{"compound": "RhNiCu2", "space_group": "C2/m, #12", "system": "(010) surface plane, 6.4 Å slab", "method": "BLYP", "magnetic moment [μ_B/atom]": 0.2}
{"compound": "γ-Ti3O5", "system": "substitutional Si impurity at the Ti site (Si(Ti)) (site 1 of 2), 1-in-12 replacement", "method": "HSE06", "remark": "doubtful: the cell isn't fully relaxed", "mean density of states in a window of roughly ±0.4 eV centred on EF [states/eV per atom]": 0.031}
{"compound": "Zr2NiP2", "space_group": "P6_3/mmc, #194", "system": "(11-20) surface plane, 7.5 Å slab", "method": "PBEsol", "mean density of states in a window of roughly ±0.2 eV centred on EF [states/eV per atom]": 0.641}
{"compound": "ZrSn2S6", "space_group": "P-31m", "system": "sheet, 2 layers", "method": "rVV10", "remark": "doubtful: the cells may differ in a second way, such as a distortion that only some of them made, so their differences needn't come from the stated change", "calculated band gap [eV]": 0.7}
{"compound": "ordered CoSbTe0.5S0.5", "space_group": "P2_1, #4", "method": "revTPSS", "remark": "doubtful: it includes the strain energy of another functional's geometry", "formation enthalpy [eV per atom]": -0.3}
{"compound": "Fe2TlS2", "space_group": "I4/mmm", "system": "(100) surface, 7.3 Å film", "method": "HSE06", "mean density of states in a window of roughly ±0.2 eV centred on EF [states/eV per atom]": 0.277}
{"compound": "V2Co3Ni", "space_group": "C2", "method": "PBEsol", "magnetic moment [μ_B/atom]": 0.2}
{"compound": "V5S8", "space_group": "C2/m, #12", "system": "substitutional Hf impurity at the vanadium site (Hf(V)) (site 1 of 3), 1-in-10 replacement", "method": "r²SCAN", "length of lattice vector a [angstrom]": 11.49, "cell length b [angstrom]": 6.995, "lattice parameter c [angstrom]": 8.112, "average nearest-neighbor distance at the 6-coordinate dopant site [angstrom]": 2.527, "ΔV_atom/V_atom [%]": 7.434}
{"compound": "In2SbSe", "space_group": "P4/mmm, #123", "system": "(110) surface plane, 14.8 Å slab", "method": "BEEF-vdW", "E_vac − EF [eV]": 4.5}
{"compound": "Sc3PdGa2", "system": "thin (101)-oriented layer, ≈9-Å-thick layer, film plane {310} in the underlying cubic frame, outermost Ga exchanged for Pb", "method": "HSE06", "E_vac − EF [eV]": 3.6}
{"compound": "ZrIrIn5", "space_group": "P4/mmm, #123", "method": "HSE06", "mean density of states in a window of roughly ±0.4 eV centred on EF [states/eV per atom]": 0.346}
{"compound": "SrPd2Sb2", "system": "thin (100)-oriented layer, around 14 angstroms thick, outermost palladium swapped out for nickel", "method": "HSE06", "mean density of states in a window of roughly ±0.2 eV centred on EF [states/eV per atom]": 0.379}
{"compound": "Sc7NiI12", "space_group": "R-3, #148", "system": "neutral I self-interstitial (I(i)), periodic cell with 40 atoms", "method": "r²SCAN", "total spin magnetic moment of the cell [μ_B]": 1, "highest spin magnetic moment among all atomic sites [μ_B]": 0.447}
{"compound": "Co3TlInO8", "space_group": "Cm, #8", "method": "LDA", "remark": "doubtful: the smearing may have much effect on the result", "highest spin magnetic moment among all atomic sites [μ_B]": 0.357}
{"compound": "InGa2N2As", "space_group": "Imm2, #44", "system": "(010) surface plane, 5.4 Å slab", "method": "vdW-DF3-opt2", "surface energy [J/m^2]": 1.0}
{"compound": "Ag3PS4", "space_group": "Pmn2_1, #31", "system": "substitutional C impurity at the S site (C(S)) (site 2 of 3), 1-in-16 replacement", "measured": "undoped Ag3PS4 (Pmn21): optical gap = 2.43 eV (at room temperature, by diffuse reflectance)", "method": "HSE06", "calculated largest spacing between adjacent energy levels near the Fermi level [eV]": 1.183, "calculated E_LUMO − E_HOMO [eV]": 0.830}
{"compound": "pyrite PdN2", "system": "(110) surface plane, 5.1 Å slab", "method": "PBEsol", "mean nearest-neighbor separation [angstrom]": 1.381, "distance between the top and bottom atomic planes of the slab [angstrom]": 5.213, "shortest interatomic distance [angstrom]": 1.124}
{"compound": "Na2HgSe2", "space_group": "I4/mmm, #139", "method": "LDA", "calculated band gap [eV]": 0.9}
{"compound": "Zr2Nb2Pd", "space_group": "I4/mmm, #139", "system": "neutral vacancy on the Zr sublattice (V(Zr)), vs. pure elements, 25 atoms/cell", "method": "mBEEF", "remark": "doubtful: it includes the strain energy of another functional's geometry", "formation energy [eV]": 3.0}
{"compound": "Mo6BiSe8", "space_group": "R-3, #148", "system": "substitutional Ti impurity at the Mo site (Ti(Mo)), 1-in-12 replacement", "method": "HSE06", "remark": "doubtful: the cells may differ in a second way, such as a distortion that only some of them made, so their differences needn't come from the stated change", "energy of substitution [eV]": -1.2}
{"compound": "YPt2GaSi", "space_group": "P4/nmm, #129", "system": "(100) surface plane, 8.3 Å slab", "method": "PBEsol", "E_vac − EF [eV]": 4.3}
{"compound": "Ta4AlS8", "space_group": "F-43m, #216", "system": "substitutional vanadium impurity at the Ta site, doped with 25% vanadium", "method": "r²SCAN", "mean density of states in a window of roughly ±0.4 eV centred on EF [states/eV per atom]": 0.435}
{"compound": "Ti3WMo2B4", "space_group": "Amm2, #38", "system": "neutral H interstitial defect (H(i)), vs. pure elements, 30 atoms/cell", "method": "HSE06", "remark": "doubtful: it includes the strain energy of another functional's geometry", "formation energy [eV]": -0.2}
{"compound": "CsNi2F6", "space_group": "I4_1/amd, #141", "system": "neutral vacancy on the Cs sublattice (V(Cs)), periodic cell with 36 atoms", "method": "PBEsol", "mean density of states in a window of roughly ±0.4 eV centred on EF [states/eV per atom]": 0.369, "spin polarisation in the vicinity of the Fermi level [%]": 12.72, "total spin magnetic moment of the cell [μ_B]": 11, "highest spin magnetic moment among all atomic sites [μ_B]": 1.151}